| Formula | Symmetry | Case | measured | Theory | Remark | Average volume per atom [Å³/atom] |
|---|---|---|---|---|---|---|
| TaWGeSi₃ | P4mm, no. 99 | - | - | DFT (PBEsol) | - | 14.2 |
| BaSnTe | P6̄m2, no. 187 | - | - | PET-OMat-S (machine-learned potential) | - | 36.9 |
| CsRbK₄Te₂H₂ | I4/mmm, no. 139 | - | - | revTPSS | - | 34.0 |
| HfGe | Cmcm, no. 63 | - | - | TM | - | 17.7 |
| beta-MoGe2 | I4/mmm | - | MoGe2 (Pnma): volume = 15.65 Å³/atom (diffraction) | PET-MAD-S 1.6 (machine-learned potential) | - | 15.0 |
| CoPd₂Al₃ | P3̄m1, no. 164 | - | - | vdW-DF2 | - | 14.4 |
| ScTiFe₂Re₂ | Imm2, no. 44 | - | - | r2SCAN meta-GGA | doubtful | 15.3 |
| ZnAlBTe₄ | I4̄, no. 82 | - | - | OFR2 | - | 27.6 |
| Al6GaSb3As4 | R3m | - | - | DFT (PBEsol) | - | 25.6 |
| HfSnO₄ | Cmmm, no. 65 | -4.5% isotropic strain within the (001) plane | - | PET-OMAD-S (machine-learned potential) | - | 11.6 |
| silicon carbide | P3m1, no. 156 | uniaxial [112̄0] strain of +1.5% | unstrained SiC (24-layer polytype, R3m): volume = 10.37 Å³/atom (diffraction) | HISS | - | 10.2 |
| NbPt₅ | P2/m, no. 10 | - | - | PET-OMat-S (machine-learned potential) | - | 15.9 |